Simulation summary

formula  space group  theory  remark  net magnetic moment per formula unit [μB]  largest atomic moment [μB]  expt.
hexagonal MoBr$_3$  P6$_3$/mcm  optB88-vdW//rev-vdW-DF2  has imaginary modes; open d shells are described poorly without a U; only collinear orders in a small cell were searched  0.00  1.97  -
monoclinic MoCl$_3$  C2/c  r2SCAN+rVV10//rev-vdW-DF2  open d shells are described poorly without a U; only collinear orders in a small cell were searched  0.00  1.64  -
tolbachite (CuCl$_2$)  -  r2SCAN+rVV10//rev-vdW-DF2  open d shells are described poorly without a U; only collinear orders in a small cell were searched  1  0.57  ordered moment = 0.5 μB (monoclinic layered, for Cu, 2 K, neutron powder diffraction)
rutile RhO$_2$  -  r2SCAN+rVV10//rev-vdW-DF2  open d shells are described poorly without a U; only collinear orders in a small cell were searched  0.73  0.40  -
Nb3Br8  R-3m  r2SCAN+rVV10//rev-vdW-DF2  open d shells are described poorly without a U; only collinear orders in a small cell were searched  0.00  0.22  -
cubic Co$_3$O$_4$  Fd$\bar{3}$m  optB88-vdW//rev-vdW-DF2  open d shells are described poorly without a U; only collinear orders in a small cell were searched  0.00  2.29  ordered moment = 3.26 μB (spinel, powder, for Co, 4.2 K, neutron diffraction)
CdI2-type VI2  P-3m1  optB88-vdW//rev-vdW-DF2  open d shells are described poorly without a U; only collinear orders in a small cell were searched  0.00  2.68  -
high-temperature V$_3$O$_5$  -  optB88-vdW//rev-vdW-DF2  open d shells are described poorly without a U; only collinear orders in a small cell were searched  5  1.67  V3O5 (P2/c): ordered moment = 1.28 μB (for V, 1.5 K, neutron powder diffraction)
orthorhombic IrF$_6$  -  RPBE//rev-vdW-DF2  open d shells are described poorly without a U; only collinear orders in a small cell were searched  0.00  1.64  -
monoclinic V$_6$O$_{13}$  C2/m  RPBE//rev-vdW-DF2  open d shells are described poorly without a U; only collinear orders in a small cell were searched  4  0.94  -
NbI3  P63/mcm  optB88-vdW//rev-vdW-DF2  has imaginary modes; open d shells are described poorly without a U; only collinear orders in a small cell were searched  0.00  1.00  -
hcp Co  P63/mmc  r2SCAN+rVV10//rev-vdW-DF2  only collinear orders in a small cell were searched  1.76  1.76  ordered moment = 1.72 μB (for Co, 0 K, neutron diffraction)
rhombohedral NiF$_3$  R$\bar{3}$  rev-vdW-DF2  open d shells are described poorly without a U; only collinear orders in a small cell were searched  1  1.36  -
monoclinic CuF2  P21/c  rev-vdW-DF2  open d shells are described poorly without a U; only collinear orders in a small cell were searched  0.00  0.60  ordered moment = 0.75 μB (monoclinic distorted rutile, for Cu, neutron powder diffraction)
MoZn6  Fm-3m  RPBE//rev-vdW-DF2  only collinear orders in a small cell were searched  0.22  0.18  -
hexagonal MoI$_3$  P6$_3$/mcm  optB88-vdW//rev-vdW-DF2  has imaginary modes; open d shells are described poorly without a U; only collinear orders in a small cell were searched  0.00  2.02  -